DFT results

| crystal | space group | case | expt. | functional | result |
|---|---|---|---|---|---|
| GaCuLa2 | #59 | - | - | phonons alone in r2SCAN, at 300 K | electronic mean free path ℓ at room temperature calculated with r²SCAN 2.8 nm |
| PdTeI2 | #2 | - | - | r2SCAN+rVV10 | net spin moment 0.0 μB per atom |
| NaCl-type scandium monosulfide | - | - | formation enthalpy = -413 kJ/mol (powder, 298 K, mass-loss Knudsen effusion) | r²SCAN | E_form -2.1 eV atom⁻¹ |
| Hf2B3 | #63 | - | - | the Boltzmann equation for a metal (r2SCAN, scaled by Ziman's formula, with PBEsol's spin-orbit correction) | r2SCAN Ziman electron-phonon resistivity at 77 K, SOC-corrected where applicable 1.49 micro-ohm cm |
| Ti8C4N | #166 | - | - | linear response in r2SCAN | electron-phonon coupling constant 0.26 |
| BiGaTeO6 | P312 | - | - | GGA-PBEsol | net spin moment 0.0 μB per atom |
| IrV7 | #229 | - | - | r²SCAN | E_form -0.3 eV atom⁻¹ |
| orthorhombic silver chromate | - | - | bulk modulus = 52 GPa (powder, 295 K, X-ray diffraction in a diamond-anvil cell to 3.5 GPa) | r2SCAN+rVV10 | bulk modulus B 74 GPa |
| CuIn2Se3I | Cm | (201) surface | - | r²SCAN | specific surface energy 0.4 J/m² |
| InPtLu | #189 | - | - | r²SCAN | bulk modulus B 118 GPa |
| AlCu3Se4 | #121 | - | - | HSE06 | calculated E_gap 0.0 eV |
| MoSc | #221 | - | - | r²SCAN | mass per unit volume 6.23 g cm⁻³; ΔE vs. competing phases 433 meV atom⁻¹; cohesive energy of the solid 4.40 eV atom⁻¹; density of states at the Fermi level 1.42 per eV per atom |
| Ag4Fe5 | #139 | - | - | r²SCAN | largest local moment 2.99 μ_B; volume magnetization μ_0M 1.29 T; magnitude of the spin polarisation of the Fermi-level density of states 53 %; energy advantage of parallel spin alignment over the best alternative arrangement 5 meV per magnetic atom |
| La2Fe2Te5 | Cmc21 | - | - | r²SCAN | net spin moment 0.0 μB per atom |
| LaAuO3 | P21/c | - | - | r²SCAN | mass per unit volume 8.46 g cm⁻³; ΔE vs. competing phases 73 meV atom⁻¹; cohesive energy of the solid 5.19 eV atom⁻¹ |
| RhNb5 | #65 | wavelength: 633, thickness: 10 | - | PBEsol, from the optical spectrum | free-carrier plasma energy 5.81 eV |